- tetragonal yttrium aluminum silicide YAlSi (I41md, no. 109): r2SCAN shear modulus 62 GPa, Young's modulus E 151 GPa
- FeMoCl6 (Cc): r2SCAN+U+rVV10 E_f -1.19 eV per atom
- orthorhombic cesium manganese iron antimonide CsMnFeSb2 (Cmmm, no. 65): r2SCAN density 5.33 g/cc, E_coh 3.03 eV per atom, D(EF) 0.421 per eV per atom
- LuScPd (Pnma): r2SCAN total magnetic moment per atom 0.00 μB/atom
- rhombohedral nickel thorium iodide NiThI6 (R3, no. 146): r2SCAN+rVV10 calculated band gap 1.66 eV
- triclinic (S2Cl)(AsF6) (P1, no. 1): r2SCAN+D4 volume 17.4 Å³ per atom
- monoclinic sodium chromium hydride NaCrH4 (Cm, no. 8): r2SCAN total magnetic moment per atom 0.00 μB/atom
- Tl2LuInTe4 (I-42m): HSE06 volume 34.5 Å³ per atom
- tetragonal rubidium strontium sulfide Rb2SrS4 (I-42d, no. 122): r2SCAN density 2.91 g/cc, E_compound − E_competing phases 50 meV per atom, E_coh 3.49 eV per atom
- VMoO5 (P4/nmm): r2SCAN+U bulk modulus K 49 GPa
- rhombohedral aluminum chromium oxide AlCrO3 (R-3, no. 148): r2SCAN+U density 4.63 g/cc, E_compound − E_competing phases 12 meV per atom
- tetragonal intermetallic NbAl4 (I4/m, no. 87): r2SCAN density 4.16 g/cc, E_compound − E_competing phases 127 meV per atom, E_coh 4.42 eV per atom, D(EF) 0.55 per eV per atom
- rhombohedral tin triphosphide (R-3m, no. 166): optB86b-vdW volume 21.0 Å³ per atom [measured: volume 20.65 Å³/atom (diffraction)]
- tetragonal SiAs2O5 (I-4, no. 82): r2SCAN total magnetic moment per atom 0.00 μB/atom
- rhombohedral intermetallic Ti2Co3Sn2 (R-3m, no. 166): r2SCAN E_f -0.35 eV per atom
- KPt2Si2 (I4/mmm): r2SCAN volume 19.1 Å³ per atom